DFT results

## HfV3 [Cmmm]
DFT (PBEsol) results
unit cell dimension a: 3.071 Å
lattice parameter b: 4.623 Å
lattice parameter c: 8.445 Å
volumetric mass density: 9.176 g/cc
mean distance to the closest neighbouring atom: 2.496 Å
closest atom–atom distance: 2.403 Å

## FeCoMnNi [P4mm], (110) surface, 8.2 Å film
DFT (PBEsol) results
net spin moment: 2.20 μ_B/atom

## MgAl2H8, lead substitutional on aluminum in a sheet, 1 out of 8
HSE06 hybrid DFT results
remark: doubtful
conduction band minimum below the vacuum level: 3.86 eV

## In3AsP2 [Cmc21]
GFN1-xTB (tight binding) results
cell volume per atom: 27.0 Å^3/atom

## NiGaS2Br2 [Pmm2], neutral sulfur interstitial, supercell of 24 atoms
r2SCAN meta-GGA results
density of states within about 0.4 eV of the Fermi energy: 0.203 states/eV per atom
spin polarisation of the electronic states near the Fermi level: 25.22 %
net magnetic moment of the simulation cell (spin only): 1.601 Bohr magnetons
maximum local spin moment: 0.393 Bohr magnetons

## Cd4HgS5 [Cm]
DFT (PBE) results
computed maximum gap around the Fermi energy: 0.522 eV
computed electronic gap between occupied and empty levels: 0.522 eV

## WMoTe4 [Pmn21], sheet, 1 layer
revPBE results
density of states within about 0.2 eV of the Fermi energy: 0.188 states/eV per atom

## alpha-Ti
DFT (PBEsol) results
cell volume per atom: 16.7 Å^3/atom
experiment: volume 17.64 Å³/atom (diffraction)

## orthorhombic CrB
r2SCAN meta-GGA results
density of states within about 0.2 eV of the Fermi energy: 0.605 states/eV per atom
average band velocity magnitude at EF: 3.589 10⁵ m/s

## KInTe2 [I4/mcm], neutral indium monovacancy, pure-element reservoirs, 32-atom supercell
PET-OMat-S (machine-learned potential) results
formation enthalpy: 3.39 eV

## InAs, (110) film, about 11 Å thick, with Sb for the outermost As
HSE06 hybrid DFT results
computed minimum direct band gap: 1.047 eV

## In2GaTe2Se(11-20) slab [P3m1], film 8.4 angstroms in thickness
DFT (PBEsol) results
density of states within about 0.2 eV of the Fermi energy: 0.333 states/eV per atom

## In2SeS [Pm]
r²SCAN+D3(BJ) results
average electron effective mass: 0.15 m_0

## SrB6 [Pm-3m]
PET-OMat-S (machine-learned potential) results
formation energy per atom: -0.44 eV/atom
experiment: formation enthalpy -50.4 kcal/mol (298 K)

## WCoSi [Pnma], (100) surface, 6.0 Å film
PW91 results
workfunction: 4.60 eV

## cubic WO3, neutral interstitial hydrogen, supercell of 32 atoms
DFT (PBEsol) results
maximum host-atom displacement: 0.002 Å